Calculated properties

| crystal | symmetry | system | method | remark | result | experimental value |
|---|---|---|---|---|---|---|
| Pb₆SSe₅ | #10 | - | DFT-PBE | - | calculated lowest direct band-gap energy E_dir 0.417 eV | - |
| cubic CsPbBr₃ | - | +1.5% equibiaxial strain in (001) | GW (G0W0 from PBE) | - | calculated lowest direct band-gap energy E_dir 2.286 eV | - |
| InGa3Sb4 | Amm2 | - | PET-OMat-S (machine-learned potential) | - | average volume per atom 31.7 Å^3/atom | - |
| Cd₅S₄Se | #8 | +3% equibiaxial strain in (010) | PBE0@PBE | - | calculated energy band gap 2.15 eV | - |
| In₂GaAsSb₂ | #44 | +3.6% equibiaxial strain in (010) | DFT-PBEsol | - | average volume per atom 31.9 Å^3/atom | - |
| Ag₂GaAlS₄ | #82 | - | DFT-PBE | - | E_f -0.64 eV/atom | - |
| cubic ZrO₂ | #225 | - | HSE06@PBE | - | calculated energy band gap 5.41 eV | band gap 5.8 eV (cubic fluorite, indirect) |
| VMnAl₂B₂ | #38 | - | PET-OMat-S (machine-learned potential) | - | GH 133.2 GPa; Young's modulus (Voigt–Reuss–Hill average) 313.2 GPa | - |
| YCr₅Fe₇ | #44 | - | DFT-PBE | - | magnetic moment 0.62 μB/atom | - |
| ε-In₂S₃ | - | +2% (101̄0) biaxial strain, out-of-plane dimension fixed | DFT-PBE | - | energy relative to the unstrained structure 7.836 meV atom⁻¹; avg. in-plane stress (+ = tension) 2.706 GPa | - |
| zinc-blende HgSe | - | - | DFT-PBEsol | - | a 6.133 Å; ρ_calc 8.048 g/cm³; average nearest-neighbor distance ⟨dNN⟩ 2.656 Å; min. Hg–1NN distance 2.656 Å; longest center-to-vertex distance in the Hg coordination polyhedron 2.656 Å | a = 6.08 Å, density 8.25 g/cm³ (300 K) |
| In₂B₃N₃As₂ | #160 | at 6 gigapascals | rVV10 | - | average volume per atom 12.7 Å^3/atom | - |
| Y₂ScInN₄ | #160 | - | DFT (LDA) | doubtful: it includes the strain energy of another functional's geometry | E_f -1.58 eV/atom | - |
| MoReSe₃Te | #156 | at 3 gigapascals | rev-vdW-DF2 | - | magnetic moment 0.06 μB/atom | - |
| Ga₂AlAs₃ | #8 | - | DFT-PBEsol | - | ρ_calc 4.706 g/cm³; average nearest-neighbor distance ⟨dNN⟩ 2.461 Å; a 6.967 Å; lattice parameter b 12.07 Å; c-axis lattice parameter 6.966 Å; conventional unit cell angle β 109.5 degrees | - |
| AgPbF6 | P-1 | - | SevenNet-l3i5 (machine-learned potential) | - | E_f -1.66 eV/atom | - |
| InTe | - | freestanding sheet | DFT (LDA) | - | EA 3.96 eV | - |
| ZrSnSe₄ | - | freestanding sheet, isotropic in-plane strain of +1.6% | DFT (LDA) | - | vacuum work function 6.11 eV | - |
| In2GaAlO6 | P-6m2 | +0.8% uniaxial strain along [0001] | MACE-MPA-0+D3(BJ) (machine-learned potential) | - | average volume per atom 11.5 Å^3/atom | - |
| Pb2Rh2O5 | P4/mmm | - | SCAN | - | magnetic moment 0.23 μB/atom | - |
| CaCu5-type LaCo₅ | - | - | DFT (LDA) | - | density of states within about 0.2 eV of the Fermi energy 1.690 states/eV per atom; DOS spin polarization near EF -70.78 %; maximum local spin moment 1.400 Bohr magnetons | ordered moment 1.6 μB (for Co, 293 K, time-of-flight neutron powder diffraction) |
| wurtzite AlAs | - | - | DFT-PBEsol | - | a 4.011 Å; c-axis lattice parameter 6.593 Å; ρ_calc 3.685 g/cm³; average nearest-neighbor distance ⟨dNN⟩ 2.459 Å; min. As–1NN distance 2.459 Å; longest center-to-vertex distance in the As coordination polyhedron 2.469 Å | AlAs (cubic, F-43m): density 3.76 g/cm³ (300 K) |
| SnTiSSe3 | P3m1 | on the lattice of SnGeSSe3 | DFT-PBE | - | calculated energy band gap 0.00 eV | - |
| Al₃GaSb₂As₂ | #35 | - | DFT-PBEsol | - | calculated lowest direct band-gap energy E_dir 0.433 eV | - |
| Ba₂Bi₂O₅ | #14 | - | BLYP | - | hole effective mass mh* harmonically averaged over directions 1.499 m_e | - |
| BaYMn₂O₅ | #123 | +1.2% [001] uniaxial strain | DFT-PBEsol | not the ground state | density of states within about 0.2 eV of the Fermi energy 0.277 states/eV per atom; DOS spin polarization near EF 18.68 %; maximum local spin moment 3.603 Bohr magnetons; energy relative to the unstrained structure 0.296 meV atom⁻¹; uniaxial normal stress (compression negative) 1.314 GPa | unstrained BaYMn2O5 (P4/nmm): ordered moment 3.91 μB (for Mn, powder neutron diffraction) |
| La2Ag2Hf3O10 | I4/mmm | - | DFT (LDA) | - | ρ_calc 8.586 g/cm³; average nearest-neighbor distance ⟨dNN⟩ 2.070 Å; a 3.960 Å; c-axis lattice parameter 29.32 Å; mean first-shell distance at the Hf site 2.014 Å | - |
| BaAg₂Al | #166 | - | DFT-PBEsol | - | average volume per atom 26.1 Å^3/atom | - |
| TaMoSe₂S₂ | - | freestanding sheet | DFT-r2SCAN | - | density of states within about 0.2 eV of the Fermi energy 0.437 states/eV per atom | - |
| ScVAs2 | R-3m | - | revPBE | - | density of states within about 0.2 eV of the Fermi energy 0.935 states/eV per atom; average electron speed at the Fermi level 2.050 10⁵ m/s; DOS spin polarization near EF 76.87 %; maximum local spin moment 1.584 Bohr magnetons | - |
| Cd3SSeTe | P3m1 | - | DFT-PBE | - | a 4.417 Å; c-axis lattice parameter 10.85 Å; ρ_calc 5.215 g/cm³; average nearest-neighbor distance ⟨dNN⟩ 2.659 Å | - |
| NbPtS₂Se₂ | #12 | - | DFT-r2SCAN | - | calculated energy band gap 0.00 eV | - |